DFT results

When Mn₂Pt₂SnSb [#160] is calculated with PW91, the magnetization M is 1.2 Bohr magnetons per atom.
When MnCuGa₂ [#123] is calculated with MS2, the electronic density of states near the Fermi level (within about 0.2 eV) is 0.338 states/eV per atom, the mean magnitude of the group velocity on the Fermi surface is 5.800 10⁵ m/s, the DOS spin polarization near E_F is 21.40 % and the max. atomic spin moment m_s is 2.481 Bohr magnetons.
When SrAl₂NbO₆ [#155] is calculated with PBEsol (remark: doubtful: it includes the strain energy of another functional's geometry), the ΔE_f is -2.7 eV atom⁻¹.
We ran SevenNet-l3i5 (machine-learned potential) on Ba₂Fe₄S₃Se₃ [#38] (under +1.5% shear between [010] and [001]) and found that its ΔE vs. the undeformed cell is 0.111 meV/atom and its τ is 0.113 GPa.
When In₄P₂AsSb [#115] (+1.5% equibiaxial strain in (001)) is calculated with PBE+D3(BJ), the mean atomic volume is 29 Å^3/atom.
We ran revTPSS on Cr₃GaB₄ [#47] (+3.6% equibiaxial strain in (001)) and found that its mean atomic volume is 9 Å^3/atom.
When MnSe₂O₆ [#14] (-1.5% strain applied along the [001] axis) is calculated with r2SCANh, the max. atomic spin moment m_s is 2.903 Bohr magnetons.
When alpha-vanadium(V) oxide [#59] (P = 2 GPa) is calculated with PBE+D3(BJ), the mean atomic volume is 12 Å^3/atom. When V2O5 (Pmmn) at ambient pressure is measured, the volume is 12.91 Å³/atom (diffraction).
We ran SevenNet-l3i5 (machine-learned potential) on CoNiGe₄ [#166] (-1% strain applied along the [0001] axis) and found that its mean atomic volume is 15 Å^3/atom.
We ran LDA on Mn2HfTiO6 [R3] (-1% biaxial strain in the (0001) plane) and found that its (0001) out-of-plane strain is 1.010 %.
We ran LDA on Ca₃BN₃ [#123] (+1.5% strain applied along the [100] axis) (remark: doubtful) and found that its harmonic average of the effective mass of holes over crystal directions is 0.604 m_0.
We ran GFN1-xTB (tight binding) on rutile titanium dioxide (-3% equibiaxial strain in (001)) and found that its calculated smallest direct gap is 1.395 eV. Experiment gives unstrained TiO2 (rutile, P42/mnm) a smallest direct gap of 3.2 eV.
We ran GW (G0W0@PBEsol) on pyrite iron(II) disulfide (remark: doubtful: the step to a band edge, which was taken from another method's bands, may not hold here) and found that its calculated E_gap is 0.0 eV.
We ran PBE on Ge₂SnTiO₆ [#25] and found that its frequency of the lowest Γ-point optical mode (negative values denote imaginary frequencies) is -138.5 cm-1.
When monoclinic hafnia (-2% strain applied along the [001] axis) is calculated with PBEsol, the mean atomic volume is 11 Å^3/atom. As measured, unstrained HfO2 (P21/c) has a volume of 11.53 Å³/atom (diffraction).
When cubic ScPb₂TaO₆ [#225] is calculated with HSE06, the calculated smallest direct gap is 4.017 eV.
When Ca₂CdZnO₄ [#8] is calculated with PBE, the ΔE_f is -2.0 eV atom⁻¹.
We ran LDA on wurtzite aluminum phosphide (remark: without LO-TO splitting) and found that its ω_max(Γ) is 440 cm-1.
We ran PBEsol on In₂AsN [#8] and found that its ΔE_f is 0.0 eV atom⁻¹.
We ran LDA on a sheet of MoS2 (+3.6% biaxial strain in its plane) and found that its calculated E_gap is 1.0 eV.
When an isolated sheet of Sb₂SeTe₂ (biaxial strain ε_∥ = -3%) is calculated with PBE+D3 (remark: doubtful), the EA is 4.3 eV.
We ran r²SCAN on Ga₄TeSeS₂ [#42] and found that its mean atomic volume is 25 Å^3/atom.
We ran PBE on NiCdZn₂ [#123] and found that its mean atomic volume is 15 Å^3/atom.
We ran PBEsol on InGaNSb [#156] (+2% equibiaxial strain in (0001)) and found that its electronic density of states near the Fermi level (within about 0.2 eV) is 0.194 states/eV per atom and its avg. in-plane stress (+ = tension) is 2.550 GPa.
When CrNbCSi [R3m] (at 3 GPa) is calculated with PBEsol, the electronic density of states near the Fermi level (within about 0.2 eV) is 0.937 states/eV per atom, the mean magnitude of the group velocity on the Fermi surface is 2.620 10⁵ m/s, the DOS spin polarization near E_F is -6.94 % and the max. atomic spin moment m_s is 0.188 Bohr magnetons.
We ran PET-OMat-S (machine-learned potential) on CrNbCN [#160] and found that its frequency of the lowest Γ-point optical mode (negative values denote imaginary frequencies) is 165.8 cm-1.
We ran PBE+D3(BJ) on CaCuSnO₄ [#107] and found that its calculated E_gap is 0.0 eV.
When cotunnite (lead(II) chloride) is calculated with PBEsol, the density is 6.037 g/cm^3, the mean distance to the closest neighbouring atom is 2.846 angstrom, the unit-cell edge length a is 7.535 angstrom, the length of lattice vector b is 4.481 angstrom, the c lattice constant is 9.061 angstrom and the average first-shell bond length around the Cl site is 2.958 angstrom. Measurements on PbCl2 (Pnma) find a density of 5.85 g/cm³ (293 K) and a = 7.605 Å (compiled crystal data, on the paper's own axes).
We ran PBEsol on InGaO₃ [#161] and found that its calculated smallest direct gap is 1.743 eV. As measured, InGaO3 (β-Ga2O3 type, C2/m) has a band gap of 3.3 eV (approximate).
When AuIn2 [Fm-3m] is calculated with revPBE, the electronic density of states near the Fermi level (within about 0.2 eV) is 0.348 states/eV per atom and the mean magnitude of the group velocity on the Fermi surface is 11.36 10⁵ m/s.
When Co2ZrSi2 [I4/mmm] is calculated with r²SCAN (remark: without LO-TO splitting), the ω_max(Γ) is 516 cm-1.
When BaSrFeH6 [F-43m] is calculated with PBEsol (remark: without LO-TO splitting), the ω_max(Γ) is 1640 cm-1.